With r2SCAN meta-GGA, we obtain for Li2NiIn (F-43m) (remark: without LO-TO splitting) a highest-frequency Γ mode without LO–TO splitting of 408 1/cm.

Calculations on MoWO₅ (I4mm) (15 GPa) with rev-vdW-DF2 (remark: doubtful: it relaxed to a cell whose proportions differ from the given one's by over 8%) yield a mean atomic volume of 14.2 Å³/atom.

With WC, we obtain for AlTaO₄ (C2/c) a calculated minimum direct energy gap of 3.257 eV.

Calculations on Mg₃S₂Se (P3̄m1) (-2% biaxial strain parallel to (112̄0)) with DFT-LDA yield an a-axis lattice constant of 3.648 Å, a unit cell dimension c of 8.864 Å, a crystal density of 3.455 g/cm³, a mean distance to the closest neighbouring atom of 2.546 Å, a d_min(Se–first shell) of 2.611 Å and a maximum first-shell Se–neighbour separation r_max of 2.645 Å.

Calculations on Cu (Fm-3m) with r2SCAN meta-GGA yield a density of states within about 0.2 eV of the Fermi energy of 0.281 states/eV per atom and a Fermi velocity averaged over the Fermi surface of 11.56 10⁵ m/s.

Calculations on V₂Mo₂O₁₁ (R3̄m) (under uniaxial strain of -1.5% in the [0001] direction, other dimensions fixed) with DFT-LDA yield a calculated energy band gap of 0.62 eV.

Calculations on 2H-WSe₂ (P6₃/mmc) ([11̄00] axis strained uniaxially by -0.8%) with GFN1-xTB (tight binding) yield a lowest q = 0 optical phonon frequency ν_opt (minus sign if imaginary) of 23.28 1/cm.

With GGA-PBEsol, we obtain for orthorhombic PVO₄ (Cmcm) (-2.25% biaxial (001) strain at constant perpendicular cell length) a density of states within about 0.4 eV of the Fermi energy of 0.447 states/eV per atom, a spin polarisation of the electronic states near the Fermi level of 99.98 %, a max. atomic spin moment ms of 1.866 Bohr magnetons, an energy difference ΔE with respect to the unstrained lattice of 11.71 meV atom⁻¹ and an average of the two in-plane principal stresses (tension taken as positive) of -7.721 GPa. In experiments on unstrained PVO4 (Cmcm), the ordered moment is 0.8 μB (for V, 2 K, neutron powder diffraction).